Calculated properties

Q: What does DFT-r2SCAN give for orthorhombic Ge2 La1 Ni1 [Cmcm, orthorhombic]?
A: The cell volume per atom is 19.3 Å³ per atom.

Q: What does PET-MAD-S 1.6+D3(BJ) (machine-learned potential) give for Sr2CuBi [Fm-3m]?
A: The cell volume per atom is 30.6 Å³ per atom.

Q: What does DFT-r2SCAN give for tetragonal Al1 Mg1 Y4 Zn2 [P4/mmm, tetragonal] (2 + 2 superlattice)?
A: The cell volume per atom is 24.1 Å³ per atom.

Task: estimate the MACE-MPA-0 (machine-learned potential) result for orthorhombic Ba2 Nb1 O6 Ta1 [Pmma, orthorhombic] (2 + 2 superlattice).
Answer: cell volume per atom 14.2 Å³ per atom

Task: estimate the PET-OMAD-S (machine-learned potential) result for hexagonal C1 Hf1 S1 Zr1 [P-6m2, hexagonal].
Answer: cell volume per atom 14.8 Å³ per atom

Q: What does Stillinger-Weber (force field) give for trigonal ordered Zn0.5Cd0.5Se [P3m1, trigonal] (3 + 3 superlattice)?
A: The cell volume per atom is 25.1 Å³ per atom.

Measurements on ZnS (10-layer polytype, P63mc) find a volume of 19.76 Å³/atom (diffraction).
Task: estimate the PET-OMAD-S (machine-learned potential) result for rock-salt ZnS.
Answer: cell volume per atom 15.8 Å³ per atom

Q: What does DFT-r2SCAN give for orthorhombic Au3 Ga1 Se2 Te2 [Fmm2, orthorhombic] (1 + 1 superlattice)?
A: The cell volume per atom is 27.4 Å³ per atom.

Task: estimate the DFT-PBEsol result for trigonal Ge1 Ni1 Pd1 Pt2 Si1 [P3m1, trigonal] (1 + 1 superlattice).
Answer: cell volume per atom 14.3 Å³ per atom

Q: What does PET-OMat-S (machine-learned potential) give for triclinic Bi2 P1 Pb1 Sb1 Sn1 Zn2 [P1, triclinic] (2 + 2 superlattice)?
A: The cell volume per atom is 32.3 Å³ per atom.

Task: estimate the DFT-PBEsol result for Li4ReWS6 [R32] (2 + 2 superlattice).
Answer: cell volume per atom 14.6 Å³ per atom

Task: estimate the DFT-r2SCAN result for orthorhombic Al1 Ga1 Sn4 Y4 [Pmmm, orthorhombic] (1 + 1 superlattice).
Answer: cell volume per atom 25.5 Å³ per atom

Q: What does MACE-MPA-0 (machine-learned potential) give for monoclinic Fe2 Ni1 Pt1 V1 [P2/c, monoclinic] (2 + 2 superlattice)?
A: The cell volume per atom is 12.6 Å³ per atom.

In the lab, Cr2B (I4/mcm) shows a volume of 9.67 Å³/atom (diffraction).
Q: What does DFT-PBEsol give for CuAl2-type Cr2B?
A: The cell volume per atom is 9.1 Å³ per atom.

Q: What does DFT-r2SCAN give for rhombohedral Cd1 Hg1 S1 Se1 [R-3m, rhombohedral] (4 + 4 superlattice)?
A: The cell volume per atom is 22.0 Å³ per atom.

Task: estimate the DFT-r2SCAN result for orthorhombic Ni1 Pt1 Sc3 Ti1 [Pmma, orthorhombic] (2 + 2 superlattice).
Answer: cell volume per atom 18.0 Å³ per atom

Q: What does DFT-PBEsol give for tetragonal Ca1 Cd1 O2 [P4/nmm, tetragonal] (4 + 4 superlattice)?
A: The cell volume per atom is 13.2 Å³ per atom.

Task: estimate the PET-OMat-S (machine-learned potential) result for monoclinic Pb3 Se2 Sn3 Te4 [Pm, monoclinic].
Answer: cell volume per atom 32.9 Å³ per atom

When TiAu (Pm-3m) is measured, the volume is 17.23 Å³/atom (diffraction).
Q: What does HISS give for B19 TiAu [Pmma, orthorhombic] (remark: doubtful)?
A: The cell volume per atom is 16.9 Å³ per atom.

Task: estimate the SevenNet-l3i5 (machine-learned potential) result for orthorhombic In1 Ni2 Pr1 [Pmma, orthorhombic].
Answer: cell volume per atom 19.2 Å³ per atom

Q: What does DFT-r2SCAN give for ZrTiS2 [Pmma] (1 + 1 superlattice)?
A: The cell volume per atom is 16.3 Å³ per atom.

Q: What does DFT-r2SCAN give for orthorhombic In1 Ni2 Y1 [Pmma, orthorhombic]?
A: The cell volume per atom is 17.6 Å³ per atom.

Experimentally, Cu1 O1 (C2/c) has a volume of 10.13 Å³/atom (diffraction).
Task: estimate the DFT-PBEsol result for tetragonal Cu1 O1 [P4_2/mmc, tetragonal].
Answer: cell volume per atom 10.7 Å³ per atom

Q: What does DFT-r2SCAN give for tetragonal Ca1 In2 Mg4 O2 Sr1 [P4/mmm, tetragonal] (1 + 1 superlattice)?
A: The cell volume per atom is 19.6 Å³ per atom.

Task: estimate the DFT (LDA) result for tetragonal Fe2 Mo1 Pt4 W1 [P4/mmm, tetragonal] (1 + 1 superlattice).
Answer: cell volume per atom 13.9 Å³ per atom

Q: What does DFT-r2SCAN give for trigonal Au2 Cu1 Ni2 Pd1 Sn4 [P3m1, trigonal] (1 + 1 superlattice)?
A: The cell volume per atom is 18.0 Å³ per atom.

Q: What does MACE-MPA-0 (machine-learned potential) give for tetragonal Nd1 Pt2 Si2 [I4/mmm, tetragonal]?
A: The cell volume per atom is 17.9 Å³ per atom.

In the lab, LaOs2 (Fd-3m) shows a volume of 19.29 Å³/atom (diffraction).
Q: What does HISS give for C15 LaOs2 [Fd-3m, cubic]?
A: The cell volume per atom is 18.9 Å³ per atom.

Task: estimate the DFT-r2SCAN result for orthorhombic Ga2 Hf1 Sn4 Zr1 [Cmmm, orthorhombic] (1 + 1 superlattice).
Answer: cell volume per atom 21.5 Å³ per atom

Q: What does DFT-r2SCAN give for rhombohedral Ag1 Co3 Nb1 Ta1 [R3m, rhombohedral]?
A: The cell volume per atom is 13.6 Å³ per atom.

In experiments on Al2 Mg1 S4 (Pnma), the volume is 19.10 Å³/atom (diffraction).
Q: What does DFT-r2SCAN give for tetragonal Al2 Mg1 S4 [I-4, tetragonal]?
A: The cell volume per atom is 22.0 Å³ per atom.

Q: What does MACE-MPA-0 (machine-learned potential) give for hexagonal Al2 Mg4 Ni1 Pd1 [P-6m2, hexagonal] (1 + 1 superlattice)?
A: The cell volume per atom is 17.5 Å³ per atom.